DFT results

Bi2OS2 in P4/nmm, sulfur-site tellurium (Te_S) (4-fold site), 25% Te by HSE06+D3 (remark: doubtful) -> calculated widest gap near the Fermi level 0.785 eV, calculated gap between filled and empty levels 0.785 eV [expt.: Bi2OS2 (P4/nmm): optical gap 0.99 eV (from a Tauc plot that assumes a direct transition, at an unstated temperature, by diffuse reflectance, on a powder)]
LiGeBiTe3 in P3m1, neutral missing lithium atom (v_Li), 24-atom cell by BEEF-vdW -> calculated widest gap near the Fermi level 0.975 eV, calculated gap between filled and empty levels 0.000 eV
ScBiSb2Te6 in Cm, neutral Sb vacancy (site 2 of 2), 30-atom cell by HLE17 -> calculated widest gap near the Fermi level 1.047 eV, calculated gap between filled and empty levels 0.000 eV
AuCoS2 in P6_3/mmc, cobalt-site rhodium (Rh_Co), 1 in 8 by HSE -> calculated widest gap near the Fermi level 1.270 eV, calculated gap between filled and empty levels 1.270 eV
Cs4AgI3 in Cmmm by HSE -> calculated widest gap near the Fermi level 2.584 eV, calculated gap between filled and empty levels 2.584 eV
CuWO3F2 in P21/m by HSE -> calculated widest gap near the Fermi level 4.280 eV, calculated gap between filled and empty levels 4.280 eV, largest spin moment on one atom 0.805 μB
CdZnO2 in R3m, neutral missing zinc atom (v_Zn) (site 2 of 2), 32-atom cell by CAM-B3LYP (remark: doubtful) -> calculated widest gap near the Fermi level 1.173 eV
1T-PtS2 in P-3m1, Ni substituting for Pt, 1 in 9 by TM -> calculated widest gap near the Fermi level 0.449 eV, calculated gap between filled and empty levels 0.449 eV [expt.: undoped PtS2 (P-3m1): band gap 0.95 eV]
Zn2STe in R3m, sulfur-site arsenic (As_S) (site 1 of 2), 1 in 8 by HSE -> calculated widest gap near the Fermi level 1.473 eV, calculated gap between filled and empty levels 0.000 eV [expt.: undoped ZnS0.5Te0.5 (alloy): band gap 2.36 eV]
SrYBS4 in P2_1/m by HSE -> calculated widest gap near the Fermi level 2.634 eV, calculated gap between filled and empty levels 2.634 eV
Sn2Ge5Si9 in P1 by TPSS -> calculated widest gap near the Fermi level 0.228 eV, calculated gap between filled and empty levels 0.228 eV
Sr2FeO3F in I4mm, neutral missing oxygen atom (v_O) (next to 1 Fe), 28-atom cell by r²SCAN (remark: doubtful) -> calculated widest gap near the Fermi level 0.508 eV